PBE run on GaIn3O6 (space group Cm), +2.4% biaxial strain in the (001) plane (remark: doubtful) finished: directional harmonic mean hole mass ⟨1/m_h*⟩⁻¹ = 1.681 m₀
LAK run on LiMgH2 (space group P4/mmm) finished: N(E) within ~0.2 eV of E_F = 0.197 states/eV per atom, ⟨v_F⟩ = 6.736 10⁵ m/s
HSE06 run on Mn4Co4CN (space group P4/mmm) finished: calculated electronic band gap = 0.00 eV
PBE run on Ga4PBi2Sb (space group I-42m), under uniaxial strain of +3% in the [001] direction finished: volume per atom = 29.4 A^3/atom
PBE run on Ga2AlN3 (gallium aluminum nitride) (space group Cc), (001) in-plane biaxial strain of -3% finished: length of lattice vector a = 5.345 Å, b-axis length = 9.257 Å, unit-cell edge length c = 5.552 Å, mass density = 5.322 g cm⁻³, nearest-neighbor distance averaged over all atoms = 1.887 Å, shortest Al–neighbor distance in the first coordination shell = 1.864 Å
SCAN run on NiPtAgAl intermetallic (space group P4mm) finished: N(E) within ~0.2 eV of E_F = 0.411 states/eV per atom, ⟨v_F⟩ = 5.710 10⁵ m/s
LDA run on HgZnS2 (mercury zinc sulfide) (space group R3m), (0001) in-plane biaxial strain of +1% finished: wavenumber of the lowest-lying optical phonon at the Brillouin zone centre (negative if imaginary) = 35.46 cm-1
HSE06@PBE run on Ga7AlAs8 (gallium aluminum arsenide) (space group Cm), (100) in-plane biaxial strain of +2% (remark: doubtful: the step to a band edge, which was taken from another method's bands, may not hold here) finished: calculated electronic band gap = 0.00 eV
PBE0@PBE run on In2SeS, ultrathin sheet finished: calculated electronic band gap = 2.88 eV
PBE+U run on Gd5B8Ge2 (space group P4/mbm) finished: E_f = -0.63 eV per atom
PBE run on CoCrS2Br2, ultrathin sheet, biaxial strain ε_∥ = +1% (remark: doubtful) finished: N(E) within ~0.2 eV of E_F = 0.213 states/eV per atom, spin polarization near the Fermi level = 40.11 %
HSE03 run on Mo2SeS3, sheet (remark: doubtful) finished: E_vac − E_VBM = 5.84 eV
PBE run on ScInZn2Al2O8 (space group Pm), at a pressure of 3 GPa finished: volume per atom = 11.2 A^3/atom
PBEsol run on Sr2MnFeO6 (strontium manganese iron oxide) (space group P4/mmm), +1.5% shear, axes [110] and [001] finished: N(E) within ~0.2 eV of E_F = 0.275 states/eV per atom, spin polarization near the Fermi level = 32.20 %, maximum site-projected spin moment = 2.791 Bohr magnetons, elastic strain energy = 0.858 meV/atom, stress in shear = 1.692 GPa
revPBE run on CuSn intermetallic (space group R-3m) finished: N(E) within ~0.2 eV of E_F = 0.370 states/eV per atom, ⟨v_F⟩ = 11.93 10⁵ m/s
rSCAN run on NiAg3Al3 intermetallic (space group Cm) finished: N(E) within ~0.2 eV of E_F = 0.226 states/eV per atom
MACE-MPA-0 (machine-learned potential) run on TiGeO4 (space group Cmmm) finished: volume per atom = 10.2 A^3/atom
MACE-MPA-0 (machine-learned potential) run on Hg4SSe2Te (space group P3m1) finished: bulk modulus B_0 = 39 GPa
PBE run on Ga3P2As (space group I-4m2) finished: electron effective mass m* = 0.07 m₀
PBE run on Ti2Ga intermetallic (space group P63/mmc) finished: volume per atom = 16.3 A^3/atom [lab value: volume 16.15 Å³/atom (diffraction)]
PBEsol run on HfMo2N3 (space group C2/m), +0.8% biaxial strain in the (010) plane finished: length of lattice vector a = 12.59 Å, b-axis length = 2.902 Å, unit-cell edge length c = 7.624 Å, mass density = 10.88 g cm⁻³, nearest-neighbor distance averaged over all atoms = 2.182 Å, shortest Mo–neighbor distance in the first coordination shell = 2.165 Å
PBEsol run on ScInP2 (scandium indium phosphide) (space group P4/mmm) finished: N(E) within ~0.2 eV of E_F = 0.338 states/eV per atom, ⟨v_F⟩ = 5.477 10⁵ m/s
WC run on rock-salt VN (space group Fm-3m) finished: N(E) within ~0.2 eV of E_F = 0.817 states/eV per atom, ⟨v_F⟩ = 4.395 10⁵ m/s
PBE run on orthorhombic MgSiN2 (space group Pna21), +2.4% biaxial strain in the (010) plane finished: calculated electronic band gap = 3.59 eV [lab value: unstrained MgSiN2 (wurtzite-type superstructure, orthorhombic, Pna21): band gap 5.6 eV (powder, X-ray absorption and emission spectroscopy)]